Computed values

tetragonal NaSn2F5 (sodium tin fluoride) (I4/mmm) by HSE06 hybrid DFT → computed Eg 4.33 eV
LaCdIn (P63mc) by r2SCAN meta-GGA → ρ_calc 7.21 g/cc, E_compound − E_competing phases -52 meV/atom, cohesive energy 3.09 eV atom⁻¹, Fermi-level density of states 0.10 per eV per atom
orthorhombic Ca3Ga2N4 (calcium gallium nitride) (Pnnm) by r2SCAN meta-GGA → computed Eg 1.66 eV
tetragonal PmAlSi (promethium aluminum silicide) (I41md) by PBEsol, quasi-harmonic to first order → mean linear CTE (300–1000 K, PBEsol) 10.6 ppm/K, average linear thermal expansion coefficient at 300 K (PBEsol) 9.7 ppm/K, GGA-PBEsol mean Grüneisen coefficient at 300 K 1.46
orthorhombic Li3CuS2 (lithium copper sulfide) (Ibam) by HSE06 hybrid DFT → net magnetic moment μ 0.00 μ_B/atom
CaIrIn4 (Pmma) by r2SCAN meta-GGA → net magnetic moment μ 0.00 μ_B/atom
ThNi2P2 (P4/nmm) by r2SCAN meta-GGA → formation energy from the elements -1.07 eV atom⁻¹
orthorhombic HgAlS2 (mercury aluminum sulfide) (Pbam) by r2SCAN+rVV10 → minimum optical phonon frequency at q = 0 13 cm^-1, wavenumber of the highest vibrational mode at the Brillouin zone center with TO–LO splitting 533 cm^-1
rhombohedral NiAlSi2 (nickel aluminum silicide) (R-3m) by r2SCAN+rVV10 → net magnetic moment μ 0.00 μ_B/atom
Re2Zn (P63/mmc) by r2SCAN meta-GGA → formation energy from the elements 0.02 eV atom⁻¹
hexagonal TiMoC2 (titanium molybdenum carbide) (P63/mmc) by r2SCAN meta-GGA → computed Eg 0.00 eV
LaAlSi (P-6m2) by r2SCAN meta-GGA → formation energy from the elements -0.73 eV atom⁻¹
tetragonal Sc3Ti2N5 (scandium titanium nitride) (I4/mmm) by r2SCAN meta-GGA → r2SCAN resistivity of a square wire of width 8 nm at 300 K 62.1 uOhm cm
cubic CaYCdIn intermetallic (F-43m) by r2SCAN meta-GGA → net magnetic moment μ 0.00 μ_B/atom
YAlI (P-3m1) by r2SCAN+rVV10 → formation energy from the elements -1.04 eV atom⁻¹
SmVO4 (I41/a) by DFT (PBEsol) (remark: without LO-TO splitting) → ω_max(Γ) 837 cm^-1; vs lab value: SmVO4 (I41/amd): highest zone-centre phonon 877 cm⁻¹ (Raman)
trigonal TaSeS (P-3m1) by r2SCAN+rVV10 → mean atomic volume 20.8 A^3/atom
rhombohedral KCrTe2 (potassium chromium telluride) (R-3m) by r2SCAN meta-GGA (remark: the magnetic order is undecided) → net magnetic moment μ 0.75 μ_B/atom
trigonal TlSb(PO4)2 (P-3) by HSE06 hybrid DFT → computed Eg 4.39 eV
cubic SrRuPbH6 (strontium ruthenium lead hydride) (F-43m) by r2SCAN meta-GGA → mean atomic volume 11.9 A^3/atom
hexagonal Li2BeSi (lithium beryllium silicide) (P63/mmc) by DFT (PBEsol) → electron-phonon resistivity at 300 K 19.3 uOhm cm
monoclinic CdZn3Ti2O8 (cadmium zinc titanium oxide) (C2) by r2SCAN meta-GGA → mean atomic volume 11.5 A^3/atom
trigonal CaPr2Cu4P4 (calcium praseodymium copper phosphide) (P-3m1) by PBEsol, quasi-harmonic to first order → mean linear CTE (300–1000 K, PBEsol) 12.1 ppm/K, average linear thermal expansion coefficient at 300 K (PBEsol) 11.5 ppm/K, GGA-PBEsol mean Grüneisen coefficient at 300 K 1.54, isochoric thermal pressure coefficient at 300 K calculated with the PBEsol functional 3.27 MPa/K
LiBiOI2 (P4/nmm) by HSE06 hybrid DFT → computed Eg 2.14 eV